orthorhombic Al5 As2 B2 P5 in No. 44
functional: MACE-MPA-0 (machine-learned potential)
formation energy: -0.31 eV/atom

orthorhombic As3 K2 P1 Ru4 in No. 38
functional: N12
formation energy: -0.45 eV/atom

tetragonal Ag4 Ba2 Cu1 Ge3 in No. 115
functional: DFT-r2SCAN
formation energy: -0.24 eV/atom

trigonal Co1 H6 K1 Zn1 in No. 149
functional: DFT-r2SCAN
formation energy: -0.16 eV/atom

orthorhombic Al2 O5 Pb2 in No. 71
functional: DFT (LDA)
remark: doubtful: it includes the strain energy of another functional's geometry
formation energy: -1.94 eV/atom

SiMnSe4 in C2/m
functional: rVV10
formation energy: -0.35 eV/atom

SrSnO3 in P4/mbm
functional: MACE-MPA-0 (machine-learned potential)
formation energy: -2.37 eV/atom

CoNi6Ga in P4/mmm
functional: DFT-HSE06
remark: doubtful: it includes the strain energy of another functional's geometry
formation energy: -0.23 eV/atom

orthorhombic Al1 N4 Sc1 Y2 in No. 65
functional: DFT-HSE06
formation energy: -1.54 eV/atom

Hf3NiRh2 in P4/mmm
functional: RPA@PBEsol
remark: doubtful: it includes the strain energy of another functional's geometry
formation energy: -0.70 eV/atom

monoclinic C$_{4}$H$_{3}$ClN$_{2}$ in No. 14
functional: rVV10
formation energy: -0.04 eV/atom

CaTi2O5 in P-1
functional: DFT-HSE06
remark: doubtful: it includes the strain energy of another functional's geometry
formation energy: -3.27 eV/atom

orthorhombic Co4 Ga4 Ta1 Ti3 in No. 25
functional: DFT-PBEsol
formation energy: -0.29 eV/atom

monoclinic Au1 Sb1 Te1 in No. 15
functional: DFT-r2SCAN
formation energy: -0.14 eV/atom

orthorhombic Co4 Mn3 Ni5 in No. 25
functional: PET-OMat-S (machine-learned potential)
formation energy: -0.03 eV/atom

Cd5Sn3 in P4/mmm
functional: DFT-PBEsol
formation energy: 0.03 eV/atom

rhombohedral Cs1 I6 Tc1 in No. 166
functional: DFT-r2SCAN
formation energy: -0.58 eV/atom

hexagonal Mg1 Se1 Sn1 Te1 in No. 186
functional: DFT-HSE06
remark: doubtful: it includes the strain energy of another functional's geometry
formation energy: -0.71 eV/atom

orthorhombic As1 S4 Sc6 in No. 63
functional: SevenNet-l3i5 (machine-learned potential)
formation energy: -1.63 eV/atom

NaGaGeSe4 in I-4
functional: DFT-PBEsol
formation energy: -0.58 eV/atom

orthorhombic O3 Sc1 Y1 in No. 31
functional: optB86b-vdW
remark: doubtful: it includes the strain energy of another functional's geometry
formation energy: -3.69 eV/atom

hexagonal C3 Cd1 Ti4 in No. 194
functional: DFT-PBEsol
formation energy: -0.79 eV/atom

tetragonal As1 Cu1 Np1 O1 in No. 129
functional: DFT-r2SCAN
formation energy: -1.81 eV/atom

orthorhombic Ag5 Pd5 Sn2 in No. 25, ordered Pmm2 structure with 17% unlike-atom pairs
functional: DFT-PBEsol
formation energy: -0.22 eV/atom

hexagonal Ca1 O3 Pt1 in No. 194
functional: DFT-PBEsol
formation energy: -1.45 eV/atom

InGaPAs in Pmm2
functional: DFT-PBEsol
formation energy: -0.25 eV/atom

rhombohedral Pb1 Sn1 Te4 Zn2 in No. 160
functional: mBEEF
remark: doubtful: it includes the strain energy of another functional's geometry
formation energy: -0.21 eV/atom

tetragonal Co4 Ge1 Hf5 in No. 123
functional: PET-OMat-S (machine-learned potential)
formation energy: -0.38 eV/atom

rhombohedral Hg1 Mg4 S2 Te3 in No. 160
functional: DFT-r2SCAN
formation energy: -1.04 eV/atom

trigonal Co1 H6 Li1 Pb1 in No. 156
functional: DFT (LDA)
remark: doubtful: it includes the strain energy of another functional's geometry
formation energy: -0.23 eV/atom

orthorhombic S2 Se1 Te1 Ti2 in No. 26
functional: SCAN+rVV10
remark: doubtful: it includes the strain energy of another functional's geometry
formation energy: -1.29 eV/atom

1T-MoSe$_{2}$
functional: r²SCAN+D3(BJ)
formation energy: -0.50 eV/atom
expt.: MoSe2 (P63/mmc): formation enthalpy -234.2 kJ/mol, or -0.8091 eV/atom (powder, 298.15 K, fluorine-combustion calorimetry)